Computed values

Ga5InAs6 (P3m1), uniaxial strain ∥ [0001]: -2%
functional: MACE-MPA-0+D3(BJ) (machine-learned potential)
volume per atom: 23.6 Å3/atom

MnIrNiIn (F-43m)
functional: PBEsol
volume per atom: 14.4 Å3/atom

SiO2 (P6222), +1.5% uniaxial strain along [1-100]
functional: non-SCC DFTB (tight binding)
volume per atom: 13.1 Å3/atom
expt.: unstrained SiO2 (P6222): volume = 13.23 Å³/atom (diffraction)

ZrSrO3 (Imma)
functional: PBEsol
volume per atom: 15.3 Å3/atom
expt.: ZrSrO3 (Pnma): volume = 13.79 Å³/atom (diffraction)